Calculated properties

## TiVMn2S8 (#2), 33% unlike-species pairs, P-1 ordering
r2SCAN+rVV10 results
total magnetic moment per atom: 0.59 Bohr magnetons per atom

## Ti3VS3Se5 (P3m1)
rev-vdW-DF2 results
total magnetic moment per atom: 0.05 Bohr magnetons per atom

## Ta2MnPt9 (#123)
HSE06 results
total magnetic moment per atom: 0.42 Bohr magnetons per atom

## BaMn2Ge2 (#139), FM state
PBEsol results
total magnetic moment per atom: 0.84 Bohr magnetons per atom

## Co2PdPtNi5 (#2), 0% unlike-species pairs, P-1 ordering
HSE06 results
total magnetic moment per atom: 1.01 Bohr magnetons per atom

## GeV2C2Sn (I-4m2)
HISS results
total magnetic moment per atom: 0.61 Bohr magnetons per atom

## Mo2IrCo5 (#38)
LDA results
total magnetic moment per atom: 0.13 Bohr magnetons per atom

## Co2NiSi2 (#156)
PBEsol results
total magnetic moment per atom: 0.26 Bohr magnetons per atom

## VFeAu4 (#65)
PBEsol results
remark: doubtful
total magnetic moment per atom: 0.00 Bohr magnetons per atom

## FeAg2 (#62), cell parameters taken from FePd2
r2SCAN results
total magnetic moment per atom: 0.96 Bohr magnetons per atom

## KUCuTe3 (#63)
LDA results
total magnetic moment per atom: 0.33 Bohr magnetons per atom

## Fe2Mn (#71)
optB86b-vdW results
remark: not the ground state; doubtful
total magnetic moment per atom: 0.58 Bohr magnetons per atom

## NiPd2Fe (P4/mmm)
MVS results
total magnetic moment per atom: 1.18 Bohr magnetons per atom

## MnCo2Ge (#225)
MS-PBEl results
total magnetic moment per atom: 1.25 Bohr magnetons per atom
experiment: saturation moment per atom = 1.28 μB (L21, spontaneous magnetisation at 4.2 or 5 K)

## V3Fe4Ga (Pmmm)
r2SCAN results
remark: doubtful
total magnetic moment per atom: 0.55 Bohr magnetons per atom

## MgCoZn4O6 (#143)
LDA results
total magnetic moment per atom: 0.25 Bohr magnetons per atom

## TiMnFePt (#47)
LDA results
total magnetic moment per atom: 0.96 Bohr magnetons per atom

## D019 MoCo3, uniaxial [1-100] strain of -3%
r2SCAN results
total magnetic moment per atom: 0.39 Bohr magnetons per atom

## MnPtAu2 (P4/mmm)
HSE06 results
remark: not the ground state
total magnetic moment per atom: 1.23 Bohr magnetons per atom

## PtCuO4 (#109)
HSE06 results
total magnetic moment per atom: 0.50 Bohr magnetons per atom

## FeCo3Ni4 (#71), biaxial ε_∥ = +1.6%, (100) plane
vdW-DF-C09 results
total magnetic moment per atom: 1.26 Bohr magnetons per atom

## Li7Mn5O12 (#10), biaxial ε_∥ = -3%, (100) plane
OFR2 results
total magnetic moment per atom: 0.50 Bohr magnetons per atom

## FeBiO4 (#88), at a pressure of 1.5 GPa
r2SCAN results
total magnetic moment per atom: 0.50 Bohr magnetons per atom

## Co2Ag2Ru (I4mm)
HSE06 results
total magnetic moment per atom: 1.15 Bohr magnetons per atom

## Mn3Pt4Ni (#65), uniaxial [100] strain of +3.6%
SOGGA results
total magnetic moment per atom: 0.00 Bohr magnetons per atom

## Mn4HgO5 (#87)
HSE06 results
total magnetic moment per atom: 1.95 Bohr magnetons per atom

## MoRh2Co (#63)
PBEsol results
remark: doubtful
total magnetic moment per atom: 0.07 Bohr magnetons per atom

## Sc3CoIn2 (#123), at a pressure of 10 GPa
PBEsol+SOC results
total magnetic moment per atom: 0.00 Bohr magnetons per atom

## SrReF6 (R-3m)
PBEsol results
total magnetic moment per atom: 0.38 Bohr magnetons per atom

## MoBr4 (#12), +1.6% strain along the [001] axis, no transverse cell relaxation
HSE06 results
total magnetic moment per atom: 0.20 Bohr magnetons per atom

## PdNi3 (#12), FM state
r2SCAN results
total magnetic moment per atom: 0.65 Bohr magnetons per atom
experiment: Ni0.75Pd0.25 (alloy, Fm-3m): saturation moment per atom = 0.59 μB

## V2Zr3S3Se7 (#156)
r2SCAN+D3(BJ) results
total magnetic moment per atom: 0.15 Bohr magnetons per atom